Computed values

With PBEsol, we obtain for As<sub>Al</sub><sup>×</sup> in Ga<sub>2</sub>AlAs<sub>3</sub> (Cm, monoclinic) (30-atom host supercell) (remark: doubtful) a theoretical largest energy gap near the Fermi level of 0.422 eV and a theoretical energy gap between occupied and unoccupied states of 0.422 eV.

Calculations on a free-standing 2D crystal of WS<sub>2</sub> (tungsten disulfide) (P6<sub>3</sub>/mmc, hexagonal) (1 monolayer) with MACE-MPA-0+D3(BJ) (machine-learned potential) yield a heat of formation of -0.86 eV atom⁻¹.

With MACE-MPA-0+D3(BJ) (machine-learned potential), we obtain for zircon-type yttrium arsenate a volume per atom of 13.5 Å3/atom. In experiments on it, the volume is 12.40 Å³/atom (diffraction).

With SevenNet-0 (machine-learned potential), we obtain for Hf<sub>4</sub>C<sub>3</sub>N (Pm-3m, cubic) an isotropic shear modulus μ (Hill approximation) of 143.6 GPa, an aggregate Young's modulus Y (VRH) of 363.2 GPa, a ΔE<sub>mix</sub> vs. Fm-3m HfN and Fm-3m HfC of -39.43 meV/atom, a Hill-averaged Poisson ratio of 0.265, a longitudinal acoustic velocity (polycrystalline average) of 5.909 km s⁻¹ and an aggregate shear-wave velocity V<sub>S</sub> of 3.342 km s⁻¹.

With r2SCAN, we obtain for Cu<sub>2</sub>Al<sub>3</sub> (C2/m, monoclinic) (remark: doubtful: it includes the strain energy of another functional's geometry) a heat of formation of -0.12 eV atom⁻¹.

Calculations on Ti<sub>3</sub>Co<sub>2</sub>NiSi<sub>2</sub>Ge (Pm, monoclinic) with WC yield a density of states within about 0.4 eV of the Fermi energy of 0.793 states/eV per atom.

With PBEsol, we obtain for the (11-20) surface of hexagonal WSi2 (P6222) (5.3 Å film) a specific surface energy of 2.46 J m-2.

Calculations on the (11-20) surface of HfMoCN (P3m1) (4.5 Å film) with LDA yield a work function φ of 3.71 eV.

Calculations on a (100)-oriented surface of cassiterite (tin dioxide) (9.7 Å thin film) with HSE06@PBE yield a theoretical band-gap energy of 2.97 eV. As measured, bulk SnO2 (P42/mnm) has a band gap of 3.6 eV (300 K, optical).

Calculations on Zr<sub>Sc</sub> (site 2 of 2) in YSc<sub>2</sub>InN<sub>4</sub> (I-4m2, tetragonal) (1 out of 8) with PBE yield a unit-cell edge length a of 4.672 angstrom, a unit cell dimension c of 9.344 angstrom, an avg. dopant–NN distance (6 neighbors) of 2.268 angstrom and an atomic volume change ΔΩ/Ω<sub>0</sub> of 0.492 %.

Calculations on V<sub>Se</sub><sup>×</sup> (6-fold site) in LiAsSe<sub>2</sub> (C2/m, monoclinic) (32-atom supercell, referenced to the pure elements) with r2SCAN yield a defect formation energy of 0.89 eV.

Calculations on a neutral P interstitial in zinc-blende GaP (F-43m) (32-atom cell, Ga-rich) with PBE yield a defect formation energy of 4.75 eV.

With SevenNet-l3i5 (machine-learned potential), we obtain for In<sub>2</sub>GaSb<sub>3</sub> (Pm, monoclinic) a K<sub>0</sub> of 34 GPa.

Calculations on the (100) surface of IrRh5 (C2/m) (19.9 Å film) with PBE yield a density of states within about 0.2 eV of the Fermi energy of 1.422 states/eV per atom.

With PBE0@PBE, we obtain for a sheet of BN (P-6m2) (1 layer) an ionization energy of 7.00 eV.

With PBEsol, we obtain for N<sub>O</sub> in YAgO<sub>2</sub> (P6<sub>3</sub>/mmc, hexagonal) (1 out of 16) a theoretical largest energy gap near the Fermi level of 2.237 eV and a theoretical energy gap between occupied and unoccupied states of 0.000 eV.